DFT results

With r2SCAN, we obtain for CdIn2S4 (Ama2) a formation energy per atom of -0.75 eV per atom.
Calculations on NbMo3Se8 (Pmm2) (-1.5% biaxial strain in the (001) plane) with r²SCAN+D3(BJ) (remark: doubtful) yield a density of states within about 0.4 eV of the Fermi energy of 0.257 states/eV per atom.
Calculations on In3GaAs2Sb2 (Cm) (+1.2% biaxial strain in the (010) plane) with PBEsol yield a strain energy E_s of 2.317 meV atom⁻¹ and an average of the two in-plane principal stresses (tension taken as positive) of 1.198 GPa.
Calculations on CsAlO₂ (Fd-3m) (+2% biaxial strain in the (001) plane) with PBE yield an atomic volume of 17.7 Å3/atom. Experimentally, unstrained CsAlO2 (Fd-3m) has a volume of 16.60 Å³/atom (diffraction).
Calculations on ordered Ga₀.₄Al₀.₆As (R3m) (-4.5% biaxial strain in the (10-10) plane) with PBE yield an atomic volume of 22.2 Å3/atom.
Calculations on Zr4CAs4 (I4/mmm) (+1.5% biaxial strain in the (001) plane) with PBEsol yield an ε_zz (z normal to the (001) plane) of -1.954 %.
With PBEsol, we obtain for ordered InP₀.₃₇₅As₀.₂₅Sb₀.₃₇₅ (Pm) (-3% biaxial strain in the (100) plane) a unit-cell edge length a of 7.668 angstrom, a b-axis length of 8.457 angstrom, a unit-cell parameter c of 7.342 angstrom, a calculated density of 5.614 g/cc, a mean nearest-neighbour distance of 2.577 angstrom and a shortest In–neighbor distance in the first coordination shell of 2.505 angstrom.
With PBE, we obtain for RuAs₄ (P2₁/c) (+1% biaxial strain in the (100) plane) a strain energy E_s of 2.118 meV atom⁻¹ and an average of the two in-plane principal stresses (tension taken as positive) of 1.784 GPa.
With revTPSS, we obtain for HCoO2 (Cmcm) (remark: doubtful: it includes the strain energy of another functional's geometry) a formation energy per atom of -0.93 eV per atom.
Calculations on FeCo₃ (Cmmm) (-2.4% biaxial strain in the (001) plane) with revTPSS yield a density of states within about 0.2 eV of the Fermi energy of 0.914 states/eV per atom, a mean magnitude of the group velocity on the Fermi surface of 3.298 10⁵ m/s, a spin polarization around the Fermi energy of -64.48 % and a largest on-site spin moment of 2.472 μ_B.
With HSE06, we obtain for In3GaAs2Bi2 (P-4m2) a calculated E_g of 0.00 eV.
With PBE, we obtain for anatase TiO2 (I41/amd) (-3% biaxial strain in the (001) plane) (remark: without LO-TO splitting) a highest Γ-point phonon frequency of 662 cm^-1. Measurements on unstrained TiO2 (anatase, I41/amd) find a highest zone-centre phonon of 639 cm⁻¹ (powder, Raman).
With PET-OMAD-S (machine-learned potential), we obtain for Nb₄VC₅ (R-3m) a K_0 of 274 GPa.
With PBE, we obtain for ordered ZnSe₀.₅Te₀.₅ (Amm2) a lowest optical-branch frequency at the BZ center (negative for an imaginary mode) of -60.74 cm^-1.
With PET-OMAD-S (machine-learned potential), we obtain for Cr2WMoN4 (P3m1) (+0.8% biaxial strain in the (0001) plane) a strain energy E_s of 2.273 meV atom⁻¹ and an average of the two in-plane principal stresses (tension taken as positive) of 5.020 GPa.
Calculations on GaAlPBi (P1) with MS2 (remark: doubtful: it includes the strain energy of another functional's geometry) yield a configurational energy (Pmm2 ordering taken as zero) of 9.091 meV atom⁻¹.
Calculations on RuW2NbO8 (Cmmm) with PET-MAD-S 1.6 (machine-learned potential) yield an atomic volume of 11.1 Å3/atom.
With rVV10, we obtain for HfSi₂C₃ (P3m1) an atomic volume of 11.7 Å3/atom.
Calculations on ordered Ba₀.₅Ca₀.₅BiSb (Cm) with AM05 yield a calculated E_g of 0.00 eV.
With LDA, we obtain for 2H-WS₂ (remark: without LO-TO splitting) a highest Γ-point phonon frequency of 442 cm^-1. In the lab, it shows a highest zone-centre phonon of 438 cm⁻¹ (at 300 K, by infrared reflectance, on a pressed pellet).
Calculations on ordered Al₀.₄Sc₀.₆N (C2/m) with PBEsol yield an average electron effective mass of 0.32 m0.
With PBE, we obtain for SrTaSn2Si2 (Amm2) an atomic volume of 23.4 Å3/atom.
With MACE-MPA-0 (machine-learned potential), we obtain for Nb₃V₃Sn₂ (R32) a C44 of 71.24 GPa.
With SevenNet-0 (machine-learned potential), we obtain for TaNb3W4Mo4 (Cm) (+3% uniaxial strain along [100]) an atomic volume of 16.8 Å3/atom.
With HSE06@PBE, we obtain for Y2O3 (R-3c) (at 2 GPa) a calculated E_g of 6.16 eV. Experiment gives Y2O3 (Ia-3) at ambient pressure a band gap of 5.6 eV (approximate value).
Calculations on Bi₂LuAlO₆ (P4/mmm) with PBE (remark: doubtful: it includes the strain energy of another functional's geometry) yield a formation energy per atom of -1.76 eV per atom.
With PBEsol, we obtain for hydrophilite (CaCl₂) a lowest optical-branch frequency at the BZ center (negative for an imaginary mode) of 34.43 cm^-1, a direction-averaged optical dielectric constant of 2.874 and an isotropically averaged refractive index n(λ → ∞) of 1.695. Measurements on CaCl2 (Pnnm) find a refractive index of 1.605 (hydrophilite, at 589 nm).
Calculations on TaW₆ (I4/mmm) (+1.5% biaxial strain in the (001) plane, other dimensions held) with PBE (remark: doubtful) yield a density of states within about 0.2 eV of the Fermi energy of 0.360 states/eV per atom.
Calculations on Fe8Co7Ni (P4/mmm) (-1% biaxial strain in the (001) plane) with PBE yield an atomic volume of 11.4 Å3/atom.
With PBEsol, we obtain for Ta₄CrC₅ (R-3m) (-1.5% biaxial strain in the (10-10) plane, other dimensions held) a magnetization M of 0.16 μ_B/atom.
With WC, we obtain for YGa₂ (P6/mmm) a density of states within about 0.2 eV of the Fermi energy of 0.412 states/eV per atom and a mean magnitude of the group velocity on the Fermi surface of 6.445 10⁵ m/s.
Calculations on Y₂GeSiO₇ (Cm) (-1% uniaxial strain along [001]) with SevenNet-l3i5+D3(BJ) (machine-learned potential) yield an atomic volume of 13.7 Å3/atom.